First-principles data

| crystal | space group | case | measured | method | remark | result |
|---|---|---|---|---|---|---|
| orthorhombic AsCaPd | Pnma, No. 62 | - | - | r²SCAN+rVV10 | - | E_f -1.05 eV per atom |
| orthorhombic B₅BeTa₃ | Amm2, No. 38 | - | - | r2SCAN | - | crystallographic density Dx 11.97 g/cm³; decomposition energy ΔEd (compound minus competing phases) 24 meV per atom; cohesive energy Ec 7.23 eV per atom; electronic density of states at the Fermi level N(EF) 0.21 per eV per atom |
| H4Si3O4 | P21/c | - | - | r²SCAN+D4 | - | B0 16 GPa |
| GeIrO2 | P-3 | (0001) surface, slab: large | - | r2SCAN | - | r²SCAN adsorption energy of H -0.51 eV |
| tetragonal Al₂Th | I4₁/amd, No. 141 | (103) surface plane | - | r2SCAN | - | specific surface energy 1.50 J m-2 |
| tetragonal BaLa₂SSe₄Zn | I4/mcm, No. 140 | - | - | r²SCAN+rVV10 | - | average surface energy γ_avg of the Wulff particle 0.69 J m-2; relative area of the most exposed facet family in the Wulff construction 44 %; flatness of the Wulff polyhedron 1.02; Wulff shape elongation 1; Wadell sphericity of the Wulff polyhedron 0.95; formation energy at a particle size of 5 nm -1.913 eV per atom |
| TlAlW2O8 | P-3m1 | - | - | r2SCAN | - | E_f -2.36 eV per atom |
| monoclinic bismuth antimonate | P2/c, No. 13 | - | BiSbO4 (C2/c): volume 12.86 Å³/atom (293 K, diffraction) | r2SCAN | - | average volume per atom 13.6 Å3/atom |
| K6Li3Al3Sb2As4 | C2/c | - | - | r²SCAN+rVV10 | - | average volume per atom 26.2 Å3/atom |
| tetragonal PbRu₄SnZr₂ | P4/mmm, No. 123 | - | - | HSE06 | - | calculated minimum direct band gap 0.32 eV; calculated SOC-corrected band gap 0.29 eV |
| rhombohedral F₆HfMg | R3̄, No. 148 | - | - | a hybrid's calculation of manganese's light (HSE06 ΔSCF on r²SCAN+U's structure, scaled to measurement) | - | Mn²⁺ emission energy 2.2 eV |
| orthorhombic BiCu₂S₄Sb | Pmn2₁, No. 31 | - | - | r²SCAN+D4 | - | decomposition energy ΔEd (compound minus competing phases) 21 meV per atom |
| triclinic As₄BiO₂₀Sb₃ | P1, No. 1 | - | - | r²SCAN+D4 | - | average volume per atom 14.4 Å3/atom |
| KNaMgSnSe4 | I-4 | - | - | HSE06 | - | calculated minimum direct band gap 2.92 eV |
| monoclinic F₈Ge₃ | P2₁/c, No. 14 | - | - | HSE06 | - | magnetization M 0.00 μ_B/atom |
| orthorhombic B₄CoIr | Pmm2, No. 25 | - | - | r2SCAN | - | magnetization M 0.00 μ_B/atom |
| Pd2HfGa | P63/mmc | (11-20) surface | - | PBEsol | - | specific surface energy 1.86 J m-2 |
| hexagonal B₂C₂HfTa₂ | P6₃/mmc, No. 194 | - | - | r2SCAN | - | modulus of elasticity in shear 229 GPa; modulus of elasticity in tension 549 GPa |
| orthorhombic BaO₄Ru | Pna2₁, No. 33 | - | - | r2SCAN | - | modulus of elasticity in shear 19 GPa; modulus of elasticity in tension 50 GPa |
| PbBe3O4 | P-62c | - | - | HSE06 | - | magnetization M 0.00 μ_B/atom |
| trigonal C₁₂GeSi₁₁ | P31m, No. 157 | - | - | HSE06+D3 | - | E_f -0.29 eV per atom |
| monoclinic B₂Cu₂S₃Se | C2, No. 5 | - | - | HSE06 | - | calculated minimum direct band gap 2.54 eV; calculated SOC-corrected band gap 2.53 eV |
| trigonal CMgNb₂O₂ | P3̄m1, No. 164 | - | - | r2SCAN | - | B0 215 GPa |
| tetragonal lithium molybdate | I4̄2d, No. 122 | - | Li2MoO4 (R-3): density 3.03 g/cm³ (single crystal) | r2SCAN | - | crystallographic density Dx 3.31 g/cm³; decomposition energy ΔEd (compound minus competing phases) 16 meV per atom; cohesive energy Ec 5.18 eV per atom |
| CdSiN2 | Pna21 | - | - | r2SCAN | - | magnetization M 0.00 μ_B/atom |
| trigonal beryllium molybdate | P3₁21, No. 152 | - | - | r2SCAN | - | magnetization M 0.00 μ_B/atom |
| GaThO | R-3m | - | - | PBEsol | - | average volume per atom 19.5 Å3/atom |
| BiAsO3 | Pna21 | (031) surface | - | r2SCAN | may be polar | specific surface energy 0.45 J m-2 |
| rhombohedral AlAsGaSb | R3m, No. 160 | - | - | r²SCAN+rVV10 | - | crystallographic density Dx 4.72 g/cm³; decomposition energy ΔEd (compound minus competing phases) 104 meV per atom; cohesive energy Ec 3.46 eV per atom |
| Th3Ni3Sb4 | I-43d | (211) surface, no spin | - | r2SCAN | may be polar | specific surface energy 1.33 J m-2 |
| Cu2Al | P6122 | - | Cu2Al (phase not stated): formation enthalpy -16.5 kcal/mol (298 K) | r2SCAN | - | E_f -0.22 eV per atom |
| Zr7Nb2N10 | P63/mmc | (0001) surface | - | PBEsol | - | specific surface energy 0.13 J m-2 |